DFT results

Na2Zn2CSe (No. 99) by PBE+D3(BJ) -> CBM effective mass 0.12 mₑ
ordered InGa0.5Al0.5O3 (No. 146) by MS2 -> CBM effective mass 0.23 mₑ
LaAg5 (No. 191) by PBEsol -> atomic volume 20.4 Å³ per atom
Co2Ag3Cu11 (P3m1), -1.6% uniaxial strain along [0001] by EAM (force field) -> elastic strain energy 1.747 meV per atom, stress along the uniaxial loading direction (positive for tension) -2.685 GPa
InAlBi2 (Pmmm) by PET-MAD-S 1.6 (machine-learned potential) -> bulk modulus K 50 GPa
GeCo (No. 221), ↑↓↑↓ spin stacking of (111) planes by PBE -> highest spin moment of any atom 0.000 μB, ΔE vs. the FM-initialized calculation 66.32 meV per Co atom
magnesite (MgCO3), +2% equibiaxial strain in (0001) by optB88-vdW (remark: without LO-TO splitting) -> highest Γ-point phonon frequency 1389 cm-1; vs experiment: unstrained MgCO3 (R-3c): highest zone-centre phonon = 1446 cm⁻¹ (single crystal, Raman)
Cd3STe2 (No. 156) by PBE (remark: doubtful: the gap is so narrow that the bands may be crossed or inverted) -> calculated minimum direct band gap 0.115 eV
monoclinic WO3 (No. 14) by PBEsol -> enthalpy of formation -2.21 eV/atom; vs experiment: formation enthalpy = -842.7 kJ/mol (monoclinic, 298 K)
Mo2Co (No. 225) by PET-OMat-S (machine-learned potential) -> frequency of the lowest Γ-point optical mode (negative values denote imaginary frequencies) 153.6 cm-1
Pb6S5Se (No. 164) by HSEsol -> calculated Eg 0.66 eV
BN (No. 187) by r2SCAN+rVV10 -> elastic stiffness c33 38.09 GPa, elastic stiffness c44 6.57 GPa, Poisson's ratio νH in the Hill approximation 0.218; vs experiment: BN (cubic, F-43m): Poisson's ratio = 0.15
Co (No. 225) by PBEsol -> atomic volume 10.4 Å³ per atom; vs experiment: volume = 11.13 Å³/atom (diffraction)
SnGeSi2O8 (Pm), +2.4% uniaxial strain along [001], other dimensions held by rigid-ion Morse (force field) -> elastic strain energy 7.276 meV per atom, stress along the uniaxial loading direction (positive for tension) 10.03 GPa
α-SbO2 by PBEsol -> atomic volume 13.0 Å³ per atom; vs experiment: volume = 12.90 Å³/atom (diffraction)
NbMo2CrN4 (No. 10) by SCAN -> DOS near EF (about ±0.2 eV) 0.518 states/eV per atom
MoNbN2 (No. 187), uniaxial strain ε = +0.8% along [0001] by PBE -> strain averaged over the two transverse directions -0.188 %
Y2PdInSi4 (No. 123) by LAK -> DOS near EF (about ±0.2 eV) 0.418 states/eV per atom
ordered TaWS2.5Se1.5 (No. 8), +3% equibiaxial strain in (100) by optB88-vdW -> calculated Eg 0.00 eV
Ge5Si (No. 156) by PBE -> atomic volume 23.4 Å³ per atom
ordered Rb0.5Li0.5Au (No. 123), at 2 gigapascals by PBEsol+D3(BJ) -> DOS near EF (about ±0.2 eV) 0.224 states/eV per atom
cubic PbTiO3 by LDA -> shear modulus (VRH average) 105.1 GPa, VRH-averaged elastic modulus E 269.2 GPa, elastic stiffness c11 347.1 GPa, elastic stiffness c12 133.7 GPa, elastic stiffness c44 104.0 GPa; vs experiment: C11 = 234 GPa (cubic paraelectric, 783 K), C44 = 62 GPa (cubic paraelectric, 783 K); PbTiO3 (P4mm): Young's modulus = 81 GPa (298 K)
W2Se3Te (P3m1) by GLLB-SC -> calculated Eg 1.34 eV
CoIr2NiSi4 (No. 6), at 12 gigapascals by r2SCAN -> DOS near EF (about ±0.2 eV) 0.379 states/eV per atom